Simulation summary

Ni3Sb2As2 (P21/c) was studied in BEEF-vdW, where its density of states within about 0.4 eV of the Fermi level equals 0.513 states/eV per atom.
The (110) facet of Mg3AuZn2 intermetallic (P4/mmm) (9.3 Å thick) was studied in HSE06 hybrid DFT (remark: doubtful: it includes the strain energy of another functional's geometry), where its surface energy equals 0.75 J/m2.
The (0001) surface of TaGe2 (P6222) (11.2 Å film) was studied in DFT (PBEsol), where its density of states within about 0.2 eV of the Fermi level equals 0.722 states/eV per atom.
Within HSE06 hybrid DFT, the (0001) surface of RhZn2Ga (P63/mmc) (11.9 Å film) is found to have a calculated band gap of 0.00 eV.
Within DFT (PBEsol), the (010) facet of calcium yttrium telluride CaY2Te3 (Immm) (9.2 Å thick) is found to have a density of states within about 0.2 eV of the Fermi level of 0.483 states/eV per atom.
When YVO4 (I41/amd) is measured, the optical gap is 3.78 eV (at an unstated temperature, by optical absorption, on a single crystal). Within HSE06 hybrid DFT, a Re dopant on an Y site (Re_Y) in yttrium vanadium oxide YVO4 (I41/amd) (site fraction 1/8) (remark: doubtful) is found to have a calculated widest gap near the Fermi level of 2.404 eV.
Within DFT (PBEsol), BSi2P (I-42d) is found to have a bulk modulus of 124 GPa.
Within r²SCAN+SOC, the (100) facet of SrRuPF (P4/nmm) (6.0 Å thick) is found to have a work function of 3.52 eV.
A neutral N interstitial in CaPtN (P42/mmc) (24-atom cell) was studied in HSEsol, where its density of states within about 0.4 eV of the Fermi level equals 0.260 states/eV per atom.
Within HSE06 hybrid DFT, B substituting for C (next to 6 Ta) in Zr2Ta2MoC5 (Cm) (1 in 15) is found to have a density of states within about 0.4 eV of the Fermi level of 0.228 states/eV per atom.
A neutral In vacancy (site 1 of 4) in In9Sn2Bi (P4/mmm) (24-atom cell, from the pure elements) was studied in PET-MAD-S 1.6 (machine-learned potential), where its formation energy equals 0.15 eV.
Within HSE06+D3, Hf9SeS17 (R3m) is found to have a calculated widest gap near the Fermi level of 1.899 eV and a calculated gap between filled and empty levels of 1.899 eV.
Within r2SCAN meta-GGA, the (110) surface of fluorite-type PtSn2 (Fm-3m) (9.1 Å film) is found to have a surface energy of 0.62 J/m2.
The (100) surface of Ni3Cu4 (C2/m) (10.8 Å film) was studied in r²SCAN+rVV10, where its density of states within about 0.2 eV of the Fermi level equals 0.744 states/eV per atom, its spin polarisation near the Fermi level equals -50.34 % and its largest spin moment on one atom equals 0.809 μB.
Experimentally, Lu2O3 (Ia-3) has a formation enthalpy of -1900 kJ/mol. Within MACE-MPA-0 (machine-learned potential), the lutetium oxide Lu2O3 (R-3c) is found to have a formation energy of -3.83 eV/atom.
Within SCAN+rVV10, a neutral vanadium-site vacancy (v_V) (site 2 of 2) in tantalum niobium vanadium carbide Ta3NbV2C6 (P4mm) (48-atom cell, chemical potentials of the pure elements) (remark: doubtful: it includes the strain energy of another functional's geometry) is found to have a formation energy of 4.08 eV.